ZnGa5Sn (P4/mmm) / DFT-r2SCAN / volume 19.6 Å³/atom
In3Ag8Ba3 (C2/m) / DFT-r2SCAN / volume 25.9 Å³/atom
Zr10Sn7 (P-31m) / DFT-r2SCAN / volume 22.7 Å³/atom
TaCrCuS4 (Imma) / DFT-r2SCAN / volume 17.7 Å³/atom
Rh2V5Ta (P-4m2) / DFT-r2SCAN / volume 14.0 Å³/atom
Mo10Na6O33 (P-1) / DFT-r2SCAN / volume 13.8 Å³/atom; vs measured: volume 13.54 Å³/atom (diffraction)
Ti2CTe (R3m) / DFT-r2SCAN / volume 15.1 Å³/atom
hilgardite (Ca2B5O9Cl·H2O) (Cc) / DFT-r2SCAN / volume 10.2 Å³/atom; vs measured: volume 10.22 Å³/atom (diffraction)
LaAuZn3 (I4mm) / DFT-r2SCAN / volume 20.1 Å³/atom
BiU3N4 (P4/mmm) / DFT-r2SCAN / volume 17.0 Å³/atom
TiLa3Se6 (Cmc2_1) / r2SCAN+rVV10 / volume 29.5 Å³/atom
In3Au5 (Cmcm) / DFT-r2SCAN / volume 20.4 Å³/atom
Ta3Al2 (P4132) / DFT-r2SCAN / volume 16.7 Å³/atom
CrHoO4F (C2/m) / DFT-r2SCAN / volume 14.7 Å³/atom
Rh4Mg2La2B (I4/mmm) / DFT-r2SCAN / volume 18.0 Å³/atom
Sr6ZnIn3 (P21/m) / DFT-r2SCAN / volume 35.4 Å³/atom
SnSrGe2S6 (C2/c) / r2SCAN+rVV10 / volume 25.1 Å³/atom
Cu4PdY5 (P4/mmm) / DFT-r2SCAN / volume 20.9 Å³/atom
Hf4AlP (I422) / DFT-r2SCAN / volume 18.8 Å³/atom
CuIn2Se4 (C2/m) / r2SCAN+rVV10 / volume 23.5 Å³/atom
PtNiScY (F-43m) / DFT-r2SCAN / volume 18.5 Å³/atom
Co3RuSb12 (R-3) / DFT-r2SCAN / volume 23.8 Å³/atom
La2AgGeSe5 (Cmc21) / r2SCAN+rVV10 / volume 24.9 Å³/atom
Mn5Ga2Al (I4/mmm) / DFT-r2SCAN / volume 14.0 Å³/atom
TlCsSb (P-1) / r2SCAN+rVV10 / volume 41.1 Å³/atom
Cr4MgS8 (R-3m) / DFT-r2SCAN / volume 18.3 Å³/atom
PtPd3Si4 (Pm) / DFT-r2SCAN / volume 14.8 Å³/atom
C8H21NO4S (P-1) / r2SCAN+rVV10 / volume 7.9 Å³/atom; vs measured: volume 8.43 Å³/atom (295 K, diffraction)
Sr3Ga4Ge2 (C2/m) / DFT-r2SCAN / volume 25.1 Å³/atom
ordered V7W0.5Mo0.5 (Cmmm) / DFT-r2SCAN / volume 13.7 Å³/atom
CaFeCuC (P4/nmm) / DFT-r2SCAN / volume 14.5 Å³/atom
Sn2Cs3GeBr9 (P-3m1) / r2SCAN+rVV10 / volume 36.5 Å³/atom